According to PET-OMAD-S (machine-learned potential), antifluorite Mg2Ge (space group Fm-3m) has a compression modulus of 49 GPa. In the lab, it shows a bulk modulus of 54.6 GPa (Voigt average from measured stiffnesses).
At the DFT (PBEsol) level, LuBi2O4Br (space group P4/mmm) (remark: without LO-TO splitting) shows a highest Γ-point phonon frequency of 537 1/cm.
According to DFT (PBEsol), ilmenite-type MgSnO3 (space group #148) (remark: doubtful) has a hole effective mass mh* harmonically averaged over directions of 1.811 m_0.
According to revPBE, LuAuGe (space group P63mc) has a computed band-gap energy of 0.00 eV.
According to DFT-LDA, SrMg2Sb2 (space group P-3m1) (on the lattice of CaMg2Sb2) has a hole effective mass mh* harmonically averaged over directions of 0.212 m_0.
According to DFT (PBE), PbCdSe2 (space group R-3m) has a compression modulus of 54 GPa.
At the DFT (PBEsol) level, β-Li3Sb (+0.8% uniaxial strain along [110]) shows a G_VRH of 27.24 GPa, an E_VRH of 64.12 GPa, an E_strained − E_unstrained of 0.236 meV/atom, an isotropic Poisson ratio (VRH) of 0.177 and a polycrystalline longitudinal sound velocity of 4.488 km s⁻¹.
According to DFT (PBE), cubic perovskite CsHgF3 (space group Pm-3m) (at 10 GPa) has a conduction-band effective mass of 0.34 m_0.
At the DFT (PBEsol) level, hcp Sc (space group #194) shows a Debye temperature from elastic constants of 380.1 K. When Sc (P63/mmc) is measured, the Debye temperature is 360 K (hcp).
According to DFT (PBEsol), Ni3Si (space group Pm-3m) has a lattice parameter a of 3.461 Å, a theoretical density of 8.177 g/cc and a mean nearest-neighbour distance of 2.447 Å. When it is measured, a = 3.507 Å (Cu3Au type) and the density is 7.87 g/cm³ (cubic, calculated from X-ray lattice constants).
At the DFT (PBE) level, Ag2AlGaTe4 (space group #82) shows a mean atomic volume of 31.4 Å³ per atom.
At the PET-OMAD-S (machine-learned potential) level, rock-salt CsCl (remark: without LO-TO splitting) shows a highest Γ-point phonon frequency of 96 1/cm. When CsCl (Pm-3m) is measured, the highest zone-centre phonon is 101 cm⁻¹ (film, far-infrared transmission).